* Li3Co2Hf3 (space group P-62m, hexagonal): GGA-PBEsol volume 16 Å^3/atom
* Ag2B2TeSe3 (space group P1, triclinic): r²SCAN volume 20 Å^3/atom
* PdPtNi2GeTi (space group P4mm, tetragonal): GGA-PBEsol volume 14 Å^3/atom
* Sc2SiSe (space group Cmcm): r²SCAN volume 19 Å^3/atom
* KNaZnO2 (space group C2/c): r²SCAN volume 15 Å^3/atom [experimental value: KNaZnO2 (P21/c): volume = 15.13 Å³/atom (diffraction)]
* Pb5CdS6 (space group C2/m, monoclinic): PET-OMat-S (machine-learned potential) volume 26 Å^3/atom
* SnCu4 (space group P4/nbm, tetragonal): r²SCAN volume 15 Å^3/atom
* TiY5N6 (space group C2/m, monoclinic): PET-MAD-S 1.6 (machine-learned potential) volume 14 Å^3/atom
* AlZn3La (space group I4mm, tetragonal): r²SCAN volume 20 Å^3/atom
* OsRuK2O2Cl8 (space group P-1, triclinic): rev-vdW-DF2 (remark: doubtful: it relaxed to a cell whose proportions differ from the given one's by over 8%) volume 22 Å^3/atom
* Ti4HfC5 (space group C2/m, monoclinic): r²SCAN volume 11 Å^3/atom
* Nb2Hf2C3 (space group P-1, triclinic): r²SCAN volume 13 Å^3/atom
* ZnHgO2 (space group I-42d, tetragonal): PBEsol+D3(BJ) volume 14 Å^3/atom
* Ag2CuAu9 (space group Cmmm, orthorhombic): r²SCAN volume 17 Å^3/atom
* Zn2Hg4Se3S3 (space group Cm, monoclinic): PET-MAD-S 1.6 (machine-learned potential) volume 26 Å^3/atom
* Ti2Ca2S5O (space group Fmm2, orthorhombic): HSE volume 19 Å^3/atom
* Th3ZrN4I4 (space group I4mm): rev-vdW-DF2 volume 25 Å^3/atom
* chalcopyrite cadmium tin phosphide (space group I-42d, tetragonal): HSE volume 25 Å^3/atom
* Cd8RbK3Cs4Sb4As4 (space group P1, triclinic): GGA-PBEsol volume 32 Å^3/atom
* Ga2AuPt (space group Pmc2_1, orthorhombic): r²SCAN volume 17 Å^3/atom
* Zn3Be2SSe4 (space group I-4m2, tetragonal): SevenNet-l3i5 (machine-learned potential) volume 20 Å^3/atom
* Cu4AgNi (space group P-3m1, trigonal): MACE-MPA-0 (machine-learned potential) volume 13 Å^3/atom
* CdIn2SiAs4 (space group I-42m): PET-OMat-S (machine-learned potential) volume 27 Å^3/atom
* LaRh3In4 (space group Im-3m): r²SCAN volume 20 Å^3/atom
* GaSrP (space group Pnma, orthorhombic): GGA-PBEsol volume 24 Å^3/atom
* Nb5In (space group P4/mmm): GGA-PBEsol volume 18 Å^3/atom
* Cr2Sc2CSi2 (space group C2/m, monoclinic): GGA-PBEsol volume 14 Å^3/atom
* Rh5Sc6Ge (space group Immm, orthorhombic): GGA-PBEsol volume 17 Å^3/atom
* InHf3Ti12 (space group Imm2, orthorhombic): GGA-PBEsol volume 18 Å^3/atom
* SnCu3 (space group I4/mmm, tetragonal): PET-MAD-S 1.6 (machine-learned potential) volume 14 Å^3/atom [experimental value: SnCu3 (Cmcm): volume = 14.29 Å³/atom (293 K, diffraction)]
* Rh6Fe2B (space group Fm-3m, cubic): r²SCAN volume 13 Å^3/atom
* Ni2Fe2Mn (space group P4/mmm, tetragonal): r²SCAN volume 12 Å^3/atom